[PBE+D3(BJ)] rhombohedral YScCl6 (R3), 2D form, 1 monolayer: ionization energy = 8.23 eV
[r2SCAN] wurtzite aluminum nitride, Mg on the Al site (MgAl), substitution level 1/18: substitutional energy = 3.65 eV
[PBE+D3(BJ)] Hf2SnS3Se3 (Cm), sheet, 1 layer: hole effective mass (harmonic mean over directions) = 0.233 m₀
[PBEsol+D3(BJ)] monoclinic ordered In0.75Ga0.25N (Cm), (010) slab, 8.6 Å thin film: E_vac − E_CBM = 4.71 eV
[PBEsol] Pb4S2SeTe (C2/m) (remark: without LO-TO splitting): highest Γ-point phonon frequency = 187 1/cm
[HSE06] GaAl3P3As (R3m), (11-20) surface, 5.8 Å film (remark: doubtful: the step to a band edge, which was taken from another method's bands, may not hold here): ionization energy = 5.97 eV
[PBE] Sr2Pt2Cd (Immm) (remark: doubtful: it includes the strain energy of another functional's geometry): E_f = -0.69 eV/atom
[r2SCAN+rVV10] tetragonal BeZnSe2 (I-42d), Al on the Zn site (AlZn), substitution level 1/8 (remark: doubtful: the moment doesn't fit the electron count, so bands are partly filled on this k-mesh): total magnetization of the cell = 0.552 μ_B, largest single-site spin moment (m_max) = 0.096 μ_B
[PET-MAD-S 1.6 (machine-learned potential)] cubic Na3AgF4 (Pm-3m): compression modulus = 55 GPa
[PET-OMat-S (machine-learned potential)] tetragonal LaMg4Si3 (P4/mmm), Sb on the Si site (SbSi) (8-fold site), substitution level 1/12: substitutional energy = 0.09 eV
[vdW-DF-cx] trigonal niobium digermanide (NbGe2) (P3212), neutral Nb-on-Ge antisite (NbGe), 27-atom supercell, Nb-rich conditions (remark: doubtful: it includes the strain energy of another functional's geometry): formation energy E_f = 0.96 eV
[Stillinger-Weber (force field)] Zn2SSe (Pmc21), (010) surface, 6.8 Å film: surface formation energy = 0.86 J/m²
[r2SCAN+rVV10] monoclinic CrMnAlSb (P21): computed bandgap energy = 0.00 eV
[PBEsol] monoclinic Al4PAsSb2 (Cm), (010) slab, 8.3 Å thin film: ionization energy = 5.13 eV
[LDA] monoclinic GaAlO3 (C2/m), (001) surface, 11.1 Å film: E_vac − E_CBM = 5.12 eV
[MEAM (force field)] trigonal Pd5Ni (P-3m1): VRH shear modulus G = 53.94 GPa, polycrystalline Young's modulus (Hill) = 148.0 GPa, c11 = 285.0 GPa, c12 = 158.9 GPa, c13 = 139.9 GPa, c33 = 290.0 GPa
[SevenNet-l3i5 (machine-learned potential)] monoclinic HfSn3O8 (C2/m): average volume per atom = 12.7 Å³/atom
[PET-OMAD-S (machine-learned potential)] tetragonal VMoC (I-4m2): average volume per atom = 11.6 Å³/atom
[HSE06@PBE] cubic aluminum arsenide, (110) slab, 8.1 Å thin film: E_vac − E_CBM = 3.94 eV; vs experiment: AlAs (F-43m): electron affinity = 3.5 eV (approximate value)
[PBEsol] rhombohedral In3Ga3PAs5 (R3), neutral P-on-In antisite (PIn) (site 2 of 3), relative to the pure elements, supercell of 24 atoms: formation energy E_f = 1.67 eV
[EAM (force field)] Ta3Mo (Fm-3m): Debye temperature (elastic) = 288.6 K
[PW91] cubic Li2PdIn (F-43m), Pb on the In site (PbIn), substitution level 1/8 (remark: doubtful): mean density of states in a window of roughly ±0.4 eV centred on EF = 0.361 states/eV per atom
[PBE] 1T-NiTe2 (P-3m1), (10-10) surface, 16.6 Å film: work function φ = 4.75 eV; vs experiment: NiTe2 (P-3m1): work function = 4.5 eV (single crystal, (0001) face, 300 K, low-energy cutoff in two-photon photoemission)
[LDA] rhombohedral ordered AlTe0.5Se0.5 (R3m), 2D form, 1 monolayer (remark: doubtful): ionization energy = 5.40 eV
[PBE] B2 ruthenium aluminide: mean density of states in a window of roughly ±0.2 eV centred on EF = 0.806 states/eV per atom, average band velocity magnitude at EF = 5.484 10⁵ m/s
[LDA+U] monoclinic MgZnV2F10 (C2): largest single-site spin moment (m_max) = 1.858 μ_B, MgVF5–ZnVF5 mixing energy (C2/c endmembers as reference) = -0.315 meV/atom
[LDA] rhombohedral niobium disulfide (NbS2) (R-3m), 2D form, 3-layer: computed bandgap energy = 0.00 eV; vs experiment: bulk NbS2 (2H, P63/mmc): band gap = 0 eV (a metal, no gap)
[PBEsol] IrPt, (010) slab, thickness ~8 Å, Co replacing the outermost Ir atoms: work function φ = 5.10 eV
[PBEsol] trigonal SnSi5C6 (P3m1), Ga on the Sn site (GaSn), substitution level 1/4: unit cell dimension a = 3.138 Å, unit-cell parameter c = 15.56 Å, average bond length at the dopant site (4 nearest neighbors) = 1.983 Å, relative change in volume per atom = -1.481 %
[PBE+D3] ordered InSe0.5S0.5, neutral In-on-Se antisite (InSe) in a sheet, cell size N_atoms = 36 (remark: doubtful): total magnetization of the cell = 0.499 μ_B, largest single-site spin moment (m_max) = 0.081 μ_B
[PBE] orthorhombic TaWN2 (Imm2), neutral Ta-on-W antisite (TaW), cell size N_atoms = 32: mean density of states in a window of roughly ±0.4 eV centred on EF = 0.350 states/eV per atom
[PBE] cubic NiPd3 (Pm-3m): magnetic moment per atom = 0.35 μB per atom